DFT results

C7H6ClNO2 (P-1) by r2SCAN+rVV10 => volume per atom 10.0 Å^3/atom [lab value: volume = 10.99 Å³/atom (293 K, diffraction)]
TlPbTmCl6 (P-31c) by r2SCAN+rVV10 => volume per atom 31.9 Å^3/atom
LiCrV(PO4)2(OH)2 (P1) by r2SCAN+U => volume per atom 10.2 Å^3/atom
Zr5Co4Ru (P4/mmm) by r2SCAN => volume per atom 16.7 Å^3/atom
Na2UNpO6 (P21/c) by r2SCAN+U => volume per atom 14.1 Å^3/atom
FrBaPSe4 (P21/m) by r2SCAN+rVV10 => volume per atom 33.2 Å^3/atom
SrRh4Sn2 (P42/mnm) by r2SCAN => volume per atom 19.1 Å^3/atom
MgZr2N3 (Pnma) by r2SCAN => volume per atom 11.6 Å^3/atom
Ti8MnAl2 (Immm) by r2SCAN => volume per atom 16.4 Å^3/atom
Cs2NaAlH6 (R-3m) by r2SCAN => volume per atom 16.3 Å^3/atom
Sr5Ca (Pmmn) by r2SCAN => volume per atom 54.4 Å^3/atom
AcH3F6 (R3m) by r2SCAN => volume per atom 13.9 Å^3/atom
Ge2OF5 (C2/m) by r2SCAN => volume per atom 11.4 Å^3/atom
Na6Pb3P4S16 (R3m) by r2SCAN => volume per atom 23.5 Å^3/atom [lab value: volume = 23.25 Å³/atom (293 K, diffraction)]
Rh4Ga3Sn (I4/mmm) by r2SCAN => volume per atom 14.4 Å^3/atom
Ti6TaFe5 (Immm) by r2SCAN => volume per atom 14.2 Å^3/atom
RbBiCr4O14 (P21/c) by r2SCAN => volume per atom 15.7 Å^3/atom [lab value: volume = 15.68 Å³/atom (diffraction)]
AcBiPa2O8 (Pmmm) by r2SCAN => volume per atom 14.2 Å^3/atom
Y3Zn4Ga4 (Immm) by r2SCAN => volume per atom 18.8 Å^3/atom
NbPtTe5 (Cmcm) by r2SCAN+rVV10 => volume per atom 28.1 Å^3/atom
TmMoO4F (P21/c) by r2SCAN => volume per atom 13.4 Å^3/atom
Co2GeSi (P21) by r2SCAN => volume per atom 11.2 Å^3/atom
La6Sb2TeS3 (C2/m) by r2SCAN+rVV10 => volume per atom 29.6 Å^3/atom
Ca3Pt3CuAs4 (Pmmm) by r2SCAN => volume per atom 19.7 Å^3/atom